Simulation summary

Experimentally, C10Br8 (Pbcn) has a volume of 20.44 Å³/atom (100 K, diffraction). We ran r2SCAN+D3(BJ) on C10Br8 (space group P2_1/c) and found that its mean atomic volume is 21.4 A^3/atom.
When In5AlP5Sb (space group P3m1) (uniaxial strain ε = +2% along [1-100]) is calculated with DFT-r2SCAN, the mean atomic volume is 26.5 A^3/atom.